| formula | symmetry | system | functional | remark | result | experiment |
|---|---|---|---|---|---|---|
| LuH2Cl | P6/mmm, hexagonal | - | DFT-LDA | - | calculated bandgap 0.00 eV | - |
| rock-salt CsH | Fm-3m, cubic | - | DFT (PBE) | - | total (electronic + ionic) dielectric constant 10.5 | - |
| wurtzite InN | - | - | PBE0 | - | calculated smallest valence-to-conduction band gap at the same k-point 1.182 eV | band gap = 0.7 eV (photoluminescence) |
| ordered Hf0.25Zr0.75O2 | P-42m, tetragonal | - | GW (G₀W₀@PBEsol) | - | calculated bandgap 5.80 eV | - |
| Cs2PdBr4 | P4/mmm, tetragonal | - | HSE06@PBE | - | calculated bandgap 2.87 eV | - |
| ordered Mg0.5Zn0.5O | R-3m, rhombohedral | - | MACE-MPA-0 (machine-learned potential) | - | energy relative to the P4mm phase 0.79 meV/atom | - |
| cubic perovskite RbCdF3 | - | - | PBE+D4 | - | lowest Γ-point phonon frequency excluding acoustic modes (imaginary reported as negative) 60.03 cm-1; ⟨ε_∞⟩ 2.394; long-wavelength index of refraction (isotropic average) 1.547; optical birefringence (extraordinary minus ordinary) 0.000 | - |
| half-Heusler LiZnN | - | - | HSE06@PBE | - | calculated smallest valence-to-conduction band gap at the same k-point 1.923 eV | band gap = 1.91 eV (at an unstated temperature) |
| hexagonal InFeO3 | - | - | DFT (PBEsol) | - | magnetic moment per atom 0.90 μ_B/atom | - |
| La3YO6 | P3m1, trigonal | biaxial ε_∥ = -0.5%, (0001) plane | DFT (PBE) | - | volume per atom 15.9 Å^3/atom | - |
| rutile MgF2 | P42/mnm | started as Pnnm | DFT-LDA | - | total (electronic + ionic) dielectric constant 5.0 | static permittivity = 5 (bulk value) |
| PbS | - | two-dimensional crystal | WC | - | calculated smallest valence-to-conduction band gap at the same k-point 1.489 eV | - |
| Ba2LaTaO6 | Pmm2, orthorhombic | under 2 GPa pressure | DFT (PBEsol) | - | a 4.051 angstrom; b-axis length 7.924 angstrom; lattice parameter c 5.342 angstrom; volumetric mass density 6.686 g/cm3; ⟨d_NN⟩ 2.126 angstrom; shortest center-to-vertex distance in the La coordination polyhedron 2.212 angstrom | - |
| Si3C5 | P-43m, cubic | - | PET-OMAD-S (machine-learned potential) | - | heat of formation 0.14 eV/atom | - |
| YSeH | P-6m2 | +1% biaxial strain in the (0001) plane | PET-OMat-S (machine-learned potential) | - | volume per atom 17.0 Å^3/atom | - |
| ordered BaTe0.25Se0.75 | Pm-3m, cubic | - | DFT-LDA | - | elastic stiffness constant C44 14.70 GPa; ν (Hill average) 0.265; longitudinal acoustic velocity (polycrystalline average) 3.746 km/s; speed of sound (shear waves, polycrystal) 2.119 km/s; Θ_D (elastic) 212.2 K | - |
| Mn2Sb2Te5 | P-3m1, trigonal | nonmagnetic calculation | rev-vdW-DF2 | - | volume per atom 25.4 Å^3/atom | - |
| YScAlInN4 | Cm, monoclinic | uniaxial [001] strain of +2.4%, laterally clamped | rSCAN | doubtful | hole conductivity effective mass (directional harmonic mean) 0.538 mₑ | - |
| BaAlGeH | P3m1 | -1.5% uniaxial strain along [0001] | DFT (PBEsol) | doubtful | ⟨ε_∞⟩ 15.71; long-wavelength index of refraction (isotropic average) 3.963 | - |
| LaYAl2O6 | I-42m, tetragonal | - | revTPSS | - | heat of formation -3.39 eV/atom | - |
| CoZn5O6 | P3m1, trigonal | - | DFT (PBE) | - | heat of formation -1.33 eV/atom | - |
| AlBP2 | P-6m2, hexagonal | - | PBE+D3(BJ) | - | volume per atom 19.9 Å^3/atom | - |
| HgTe | P3221 | -0.5% biaxial strain in the (0001) plane | DFT-LDA | doubtful: it relaxed to a cell whose proportions differ from the given one's by over 8% | strain energy per atom 0.304 meV/atom; average in-plane stress (tensile positive) -0.382 GPa | - |
| ordered Ga0.5Al0.5P | R3m, rhombohedral | biaxial ε_∥ = +3%, (11-20) plane | DFT (PBE) | - | volume per atom 21.8 Å^3/atom | - |